DFT results

TiSiC₂ (P3m1, trigonal) / DFT-PBE (remark: doubtful) / electron band mass: 0.30 mₑ
Ga₂AlAs₃ (P3m1, trigonal), on the lattice of Ga2AlP3 / DFT-PBEsol / computed band gap Eg: 1.1 eV
Zn3GeSSe2Te (Pm) / PET-OMAD-S (machine-learned potential) / Voigt–Reuss–Hill shear modulus: 26.47 GPa / VRH Young's modulus: 67.62 GPa / νH: 0.277 / aggregate compressional wave velocity VP: 4.024 km/s / vt (polycrystal): 2.234 km/s / Debye characteristic temperature from elastic data: 260.7 K
Na2H2AsCl (Pm) / DFT-PBE / E_f: -0.6 eV atom⁻¹
La2Ge (P63/mmc) / DFT-PBEsol / near-Fermi-level density of states (DOS, window half-width ≈ 0.2 eV): 1.402 states/eV per atom
CTa₂ (P3̄m1, trigonal), on the lattice of CV2 / DFT-PBE / near-Fermi-level density of states (DOS, window half-width ≈ 0.2 eV): 0.369 states/eV per atom / Fermi-surface average of vF: 5.171 10⁵ m/s
InGaC3N6 (R3c) / MACE-MPA-0 (machine-learned potential) / E_f: -0.1 eV atom⁻¹
Ba₂HfRuO₆ (Fm3̄m, cubic) / DFT-PBEsol / near-Fermi-level density of states (DOS, window half-width ≈ 0.2 eV): 0.276 states/eV per atom / spin polarisation near the Fermi level: -92.43 % / maximum local spin moment: 1.359 Bohr magnetons
Na₃PSe₄ (sodium tetraselenophosphate) (I4̄3m, cubic), on the lattice of Na3SbSe4 / DFT-PBE / static dielectric constant: 17
ordered GaP₀.₈As₀.₂ (R3m, rhombohedral) / DFT-PBEsol / hole effective mass (harmonic mean over directions): 0.194 mₑ
NiCo₂AgAl₂ (P4̄m2, tetragonal) / EAM (force field) (remark: doubtful: it relaxed to a cell whose proportions differ from the given one's by over 8%; without LO-TO splitting) / highest phonon wavenumber at q = 0 (without LO–TO splitting): 343 cm-1
As₄Sb₂STe₈ (C2/m, monoclinic) / r2SCAN+rVV10 (remark: doubtful: the gap is so narrow that the bands may be inverted) / electron band mass: 0.12 mₑ
karrooite (MgTi2O5) (Cmcm) / SCAN / hole effective mass (harmonic mean over directions): 1.072 mₑ
cubic barium metastannate (Pm3̄m, cubic), +0.5% uniaxial strain along [111] / CHGNet 0.3.0 (machine-learned potential) / lowest zone-center optical phonon frequency (negative if imaginary): 68.67 cm-1
LaScO₃ (lanthanum scandium oxide) (R3̄c, rhombohedral), at 2 GPa / DFT (LDA) / volume change: -1.108 %
FeCoPd (Imm2) / DFT-PBEsol / computed band gap Eg: 0.0 eV
KLaSiS4 (P21/m), +2.4% biaxial strain in the (001) plane, other dimensions held / DFT-r2SCAN / hole effective mass (harmonic mean over directions): 0.928 mₑ / strain-induced change in total energy: 6.266 meV per atom / average of the two in-plane principal stresses (tension taken as positive): 1.591 GPa
Pt₃Se₄Te₂, atomically thin sheet, +2% biaxial strain in its plane / DFT-PBEsol / near-Fermi-level density of states (DOS, window half-width ≈ 0.2 eV): 0.293 states/eV per atom / strain-induced change in total energy: 8.711 meV per atom / average in-plane stress σ2D (+ tensile, − compressive): 5.009 N/m
Ba₂HgZnO₄ (P4/mmm, tetragonal) / DFT-PBE / E_f: -1.8 eV atom⁻¹
cadmium germanium diphosphide chalcopyrite / LAK / computed band gap Eg: 1.5 eV; vs experimental value: band gap 1.8 eV (77 K, direct, E parallel c, photoluminescence)
BaSrOSe (P4/mmm, tetragonal) / MACE-MPA-0+D3(BJ) (machine-learned potential) / Voigt–Reuss–Hill shear modulus: 29.80 GPa / VRH Young's modulus: 74.14 GPa / elastic stiffness coefficient c11: 95.16 GPa / elastic stiffness coefficient c12: 42.14 GPa / elastic stiffness coefficient c13: 14.65 GPa / elastic stiffness coefficient c33: 102.3 GPa
NbVN₂ (Pmm2, orthorhombic) / rev-vdW-DF2 / computed band gap Eg: 0.0 eV
AlLuTa2O8 (P2) / MACE-MPA-0 (machine-learned potential) / lowest zone-center optical phonon frequency (negative if imaginary): 84.63 cm-1
In₃PAsSb (Imm2, orthorhombic), +0.75% biaxial strain in the (100) plane / DFT-PBE / longest Sb–neighbour distance in the first coordination sphere: 2.831 Å / (100) out-of-plane strain: -0.506 %
BaIn₂Si₂O₈ (P3̄, trigonal) / DFT-PBEsol / computed band gap Eg: 3.1 eV
WMoS₂Se₂ (Pm, monoclinic) / GFN1-xTB (tight binding) (remark: doubtful: it relaxed to a cell whose proportions differ from the given one's by over 8%) / computed direct band gap: 1.638 eV; vs experimental value: WMoS2Se2 (alloy, P63/mmc): optical gap 1.74 eV (nanostructure, UV-Vis absorbance)
ordered Sn₀.₁₂₅Si₀.₈₇₅C (R3m, rhombohedral), -1.5% uniaxial strain along [0001] / DFT-PBE / average transverse strain: 0.168 %
VSnS₄ (P3̄m1, trigonal) / PBE+rVV10L (remark: doubtful: it includes the strain energy of another functional's geometry) / E_f: -0.6 eV atom⁻¹
CsHfF₃ (Pm3̄m, cubic) / DFT-PBEsol / density ρ: 7.266 g/cc / mean nearest-neighbour distance: 2.373 Å / a: 4.383 Å / mean distance d_avg of the 6 nearest atoms from the Hf site: 2.191 Å
ordered AlSe₀.₂₅S₀.₇₅ (Pm, monoclinic) / DFT-PBEsol / E_f: -0.8 eV atom⁻¹
TlPbI₃ (thallium lead triiodide) (Pm3̄m, cubic) / PET-OMat-S (machine-learned potential) / mean atomic volume: 51 Å³ per atom; vs experimental value: TlPbI3 (Cmcm): volume 40.81 Å³/atom (diffraction)
Sr₂ZrSnO₆ (Pmna, orthorhombic) / vdW-DF2 / electron band mass: 0.40 mₑ